crystal  symmetry  case  functional  result  experiment
HfPtS4  P2/m  uniaxial [001] strain of -4.5%  LDA (VWN)  hole effective mass (harmonic mean over directions) 0.505 m₀  -
tetragonal Nb5Ge3  -  -4.5% biaxial strain parallel to (110)  GGA-PBE  lattice strain Δd/d0 of the (110) planes 3.647 %  -
WMoO6  Pm  -3% biaxial strain in the (001) plane  GGA-PBEsol  calculated lowest direct bandgap 1.837 eV  -
GeSi3  Cmcm  uniaxial [001] strain of +1.5%  r²SCAN  strain-induced change in total energy 2.319 meV per atom; longitudinal stress in uniaxial tension (+) or compression (−) 2.438 GPa  -
α-silicon nitride  -  -  HSE06@PBE  calculated energy gap 6.10 eV  optical gap = 5.6 eV (powder, diffuse reflectance edge)
SnWO5  I4mm  at 3 GPa  BLYP  V/N 19.3 Å^3/atom  -
Sc2InN3  Immm  -2.4% biaxial strain parallel to (001)  RPBE  V/N 11.9 Å^3/atom  -
BaSrTi2O6  Fm-3m  +1.5% biaxial strain in the (001) plane  GGA-PBEsol  V/N 12.5 Å^3/atom  -